Q: What does r2SCAN+D3(BJ) give for Hf2N2Se [Immm] (remark: without LO-TO splitting)?
A: The highest optical phonon frequency at Γ is 687 cm⁻¹.

Task: estimate the PBEsol+D3 result for AlPSeS2 [C2/m] (remark: doubtful: it includes the strain energy of another functional's geometry).
Answer: formation energy per atom -0.52 eV atom⁻¹

Task: estimate the DFT-LDA result for quicklime (CaO) (at a pressure of 12 GPa).
Answer: one-third of the trace of the high-frequency dielectric tensor 3.949, isotropically averaged refractive index n(λ → ∞) 1.987 and birefringence (ne − no) 0.000
When CaO (Fm-3m) at ambient pressure is measured, the electronic permittivity is 3.28 (square of refractive index). When CaO (lime, cubic, Fm-3m) at ambient pressure is measured, the refractive index is 1.837 (at 589 nm).

Q: What does optPBE-vdW give for LaNi2PN [Cmcm]?
A: The formation energy per atom is -0.91 eV atom⁻¹.

Task: estimate the HSE06 hybrid DFT result for zinc-blende boron phosphide [F-43m] (uniaxial [001] strain of -2.4%).
Answer: theoretical band gap 1.54 eV
Measurements on unstrained BP (F-43m) find a band gap of 2.0 eV (300 K).

Q: What does HSEsol give for AlNb4 [C2/m]?
A: The average DOS within approximately ±0.2 eV of the Fermi level is 0.804 states/eV per atom.

Task: estimate the DFT (PBEsol) result for Sr3Ti2SnO9 [P-3m1].
Answer: C33 302.8 GPa, C44 111.1 GPa, isotropic Poisson ratio (VRH) 0.250, longitudinal sound velocity vl (polycrystalline) 7.514 km s⁻¹, vt (polycrystal) 4.339 km s⁻¹ and θD from elastic constants 621.3 K

Q: What does r2SCAN meta-GGA give for Br3IO2Sr4 [Cm] (remark: doubtful: two programs disagree under PBEsol)?
A: The orientationally averaged effective hole mass (harmonic average) is 2.211 m_0.